Simulation summary

Task: estimate the PBEsol result for a (11-20)-oriented ZnSnCTe surface (space group R3m, #160) (3.8 Å thick film).
Answer: surface formation energy 0.5 J m⁻²

Q: What does LDA give for the neutral O_i defect in P-Ti3AlC (40-site supercell)?
A: The DOS within ~0.4 eV of E_F is 0.652 states/eV per atom.

Q: What does r2SCAN give for the neutral Ti_Zr defect (next to 6 Pt, 5 Si, 2 Ti and 2 Zr) in zirconium titanium platinum silicide Zr3TiPt4Si4 (space group Pm, #6) (24 atoms per supercell, pure elements as reference)?
A: The defect formation enthalpy ΔH_f is 0.6 eV.

Q: What does SevenNet-0 (machine-learned potential) give for the Pt_Fe defect in CsCl-type TiFe (1/16 substitution)?
A: The substitution energy is -0.7 eV.

Task: estimate the PET-OMat-S (machine-learned potential) result for the Fe-Co-Ni compound FeCoNi2 (space group P4mm, #99).
Answer: lowest zone-centre optic mode frequency (negative when imaginary) 123.7 1/cm

Q: What does PBE give for the titanium cobalt nickel silicide Ti3Co2NiSi3 (space group Amm2, #38)?
A: The mean atomic volume is 13 A^3/atom.

Task: estimate the PW91 result for the (100) face of tungsten ruthenium oxide WRuO4 (space group Cmmm, #65) (3.4 Å thick film).
Answer: work function Φ 6.0 eV

Q: What does PBEsol give for the (010) face of demicheleite-(I) (bismuth thioiodide) (8.3 Å thick film)?
A: The VBM depth below vacuum is 6.0 eV.
As measured, BiSI (Pnma) has an ionisation energy of 6.1 eV (approximate; BiOI contamination observed on sample surface).

Q: What does PBE give for diamond-cubic Ge (space group Fd-3m)?
A: The polycrystalline longitudinal elastic wave velocity v_l is 4.806 km/s, the speed of sound (shear waves, polycrystal) is 2.929 km/s and the Debye temperature Θ_D from the average sound velocity is 334.4 K.
Experimentally, it has a longitudinal speed of sound of 5400 m/s (low frequency), a transverse speed of sound of 3.18 km/s (298 K, quasi-isotropic) and a Debye temperature of 360 K (diamond type).

Q: What does PBEsol give for the Zn_Si defect in zirconium molybdenum silicide Zr3Mo3Si2 (space group R32, #155) (12.5% zinc-substituted, -2% equibiaxial strain in (0001) ∥ cubic {111})?
A: The a-axis lattice constant is 7.100 angstrom, the cell parameter along the c axis is 8.970 angstrom, the doped-site bond distance d_avg, averaged over the 12 nearest neighbours is 2.883 angstrom and the change in average atomic volume is 0.505 %.

Q: What does PBE give for chalcopyrite copper thiogallate (remark: doubtful)?
A: The static ε_r is 12.
In the lab, it shows a static permittivity of 7.6.

Q: What does PW91 give for the neutral Bi_Sb defect in In3SbBi2 (space group P3m1, #156) (24 atoms per supercell, pure elements as reference) (remark: doubtful: it includes the strain energy of another functional's geometry)?
A: The defect formation enthalpy ΔH_f is 0.3 eV.

Task: estimate the PBE result for Ta2NbC2Si (space group I4mm, #107).
Answer: formation energy per atom -0.4 eV atom⁻¹

Q: What does LDA give for ordered HgTe0.5S0.5 (space group P-4m2, #115)?
A: The B_0 is 54 GPa.

Q: What does PBE0 give for the hafnium tin sulfide HfSnS4 (space group P-3m1, #164)?
A: The calculated max. energy gap near E_F is 2.429 eV and the calculated HOMO-LUMO gap is 2.429 eV.

Q: What does non-SCC DFTB+LJ (tight binding) give for a sheet of r-BN (space group R3m) (2 layers)?
A: The harmonic mean of the directional hole effective masses is 0.652 m_e.

Task: estimate the HSEsol result for the neutral V_Mn defect in lithium manganese indium telluride LiMn2InTe4 (space group I-42m, #121) (32-site supercell).
Answer: calculated max. energy gap near E_F 1.286 eV, total spin moment per cell 3 Bohr magnetons and largest local spin magnetic moment μ_spin 4.434 Bohr magnetons

Q: What does r2SCAN give for a (11-20)-oriented Ge2Sn surface (space group P-3m1, #164) (4.3 Å layer with hydrogen surface passivation)?
A: The VBM depth below vacuum is 5.1 eV.

Q: What does HSE06@PBE give for the (11-20) surface of LiAlS2 (space group P3m1) (9.4 Å film)?
A: The electron affinity χ is 3.3 eV.

Q: What does HSE06 give for the O_N defect (next to 2 Ge and 1 Si) in ordered Ge2.5Si0.5N4 (space group I-4, #82) (doped with 6.25% oxygen)?
A: The calculated max. energy gap near E_F is 1.435 eV, the calculated HOMO-LUMO gap is 1.011 eV, the total spin moment per cell is 0.981 Bohr magnetons and the largest local spin magnetic moment μ_spin is 0.352 Bohr magnetons.

Task: estimate the MACE-MPA-0 (machine-learned potential) result for the (110) face of Nb-Co-Al compound NbCo2Al (space group P4/mmm, #123) (5.9 Å thick film).
Answer: surface formation energy 2.1 J m⁻²

Q: What does PBE give for a nanosheet of tantalum disulphide (TaS2) (+1% in-plane biaxial strain) (remark: doubtful)?
A: The DOS within ~0.4 eV of E_F is 0.622 states/eV per atom.

Task: estimate the GFN1-xTB (tight binding) result for Sn5Ge3Si2 (space group Cm).
Answer: VRH shear modulus G 22.35 GPa, Young's modulus E in the Hill approximation 60.25 GPa, ν (Hill average) 0.348 and Vickers hardness predicted by an empirical model 3.375 GPa

Q: What does PBEsol give for the neutral V_Cu defect (site 2 of 2) in copper indium gallium oxide Cu2InGaO4 (space group Pmma, #51) (32-site supercell)?
A: The calculated max. energy gap near E_F is 0.726 eV and the calculated HOMO-LUMO gap is 0.000 eV.

Q: What does PBE+D3(BJ) give for the (11-20) face of strontium magnesium nitride SrMg2N2 (space group P-3m1, #164) (3.6 Å thick film)?
A: The electron affinity χ is 1.9 eV.

Task: estimate the PBEsol result for a (10-10)-oriented 1T-nickel ditelluride surface (16.6 Å thick film).
Answer: work function Φ 4.8 eV
In the lab, NiTe2 (P-3m1) shows a work function of 4.5 eV (single crystal, (0001) face, 300 K, low-energy cutoff in two-photon photoemission).

Task: estimate the r2SCAN result for a (11-20)-oriented ordered CdS0.8Se0.2 surface (space group R3m, #160) (4.2 Å thick film).
Answer: surface formation energy 0.4 J m⁻²

Q: What does PBEsol give for the barium magnesium indium germanide Ba2MgInGe2 (space group Pmm2, #25)?
A: The DOS within ~0.4 eV of E_F is 0.479 states/eV per atom.

Task: estimate the PBE result for the P_Si defect in carborundum (SiC) (space group R3m, #160) (biaxial ε_∥ = -1% on (111), doping level 1/16).
Answer: a-axis lattice constant 3.065 angstrom, cell parameter along the c axis 7.590 angstrom, doped-site bond distance d_avg, averaged over the 4 nearest neighbours 1.821 angstrom and change in average atomic volume -0.144 %

Task: estimate the GFN1-xTB (tight binding) result for TiMoS2Se2 (space group P3m1, #156).
Answer: DOS within ~0.4 eV of E_F 0.329 states/eV per atom

Q: What does HSEsol give for chalcopyrite silver indium disulfide?
A: The calculated max. energy gap near E_F is 1.367 eV and the calculated HOMO-LUMO gap is 1.367 eV.
When it is measured, the band gap is 1.9 eV (chalcopyrite, 298 K, low-temperature form).

Q: What does PBEsol+D3 give for Cs5AgSe2S (space group Cm, #8)?
A: The harmonic mean of the directional hole effective masses is 1.860 m_e.